First-principles data

1. AuI$_{4}$KO$_{12}$ in No. 5: r2SCAN density 5.31 g cm⁻³, formation energy with respect to competing phases -6 meV/atom, cohesive energy per atom 2.87 eV per atom
2. Cs$_{2}$F$_{4}$Hg in No. 139: r2SCAN formation energy from the elements -2.41 eV per atom
3. GaNaO$_{4}$Zn$_{2}$ in No. 31: HSE06 calculated E$_{gap}$ 3.48 eV
4. IRu$_{2}$Y$_{2}$ in No. 194: r²SCAN+rVV10 signed spin polarisation of the current (majority +, minority −) -20 %, root mean square Fermi velocity 3.60 10⁵ m/s, smallest unscreened plasma frequency for any polarisation direction 0.58 eV, ρ × λ 40.4 10⁻¹⁶ Ω m², minimum ρλ over the transport axes 27.8 10⁻¹⁶ Ω m², (ρλ)_max (worst axis) 429.0 10⁻¹⁶ Ω m²
5. Tl2TiO3 in Pnma: HSE06 calculated smallest valence-to-conduction band separation at the same k-point 2.95 eV
6. TaRu3H in Pm-3m: PBEsol logarithmic average phonon frequency ω$_{log}$ 21.7 meV, London penetration depth λ$_{L}$ in the clean limit 36 nm, ξ$_{clean}$ 115 nm, Fermi-surface variation of the superconducting energy gap Δ 67 %, electron–phonon coupling constant times mean square phonon energy 657 meV²
7. anticotunnite dimagnesium germanide: r2SCAN formation energy from the elements -0.26 eV per atom; vs expt.: Mg2Ge (Fm-3m): formation enthalpy -120 kJ/mol (most negative of the published measurements)
8. pyrargyrite (Ag3SbS3) in R3c: r2SCAN calculated E$_{gap}$ 1.13 eV; vs expt.: band gap 1.91 eV (single crystal, 300 K, optical absorption edge)